At the PBEsol level, HfSnO4 (space group Cmmm) shows a theoretical VBM–CBM gap of 2.31 eV. According to CHGNet 0.3.0 (machine-learned potential), anatase TiO2 (space group I41/amd) (-0.75% biaxial strain in the (001) plane) has an average volume per atom of 11.7 Å3/atom. When unstrained TiO2 (I41/amd) is measured, the volume is 12.01 Å³/atom (diffraction). At the rVV10 level, NbWSe₄ (space group No. 187) shows an elastic constant C33 of 58.45 GPa and an elastic constant C44 of 10.47 GPa. At the LDA level, GaAlAsP (space group Cm) (remark: doubtful: the result may owe much to the strain of another method's geometry) shows a theoretical VBM–CBM gap of 1.42 eV. According to PBEsol, ZrNbRu2Si2 (space group Pm) (+2% biaxial strain in the (010) plane) has an average volume per atom of 15.2 Å3/atom. According to PET-OMat-S (machine-learned potential), CaIn₂Si₂ (space group No. 99) has a K_0 of 42 GPa. At the PET-OMAD-S (machine-learned potential) level, Ti₈C₅ (space group No. 166) (under uniaxial strain of +1.5% in the [0001] direction, other dimensions fixed) shows a ΔE vs. the undeformed cell of 2.507 meV/atom and a σ_uniaxial (tensile > 0) of 4.370 GPa. According to SevenNet-0 (machine-learned potential), Mg₂Ni₂Sn (space group No. 127) has a minimum optical phonon frequency ω_min at the Γ point (imaginary modes negative) of 35.34 cm-1.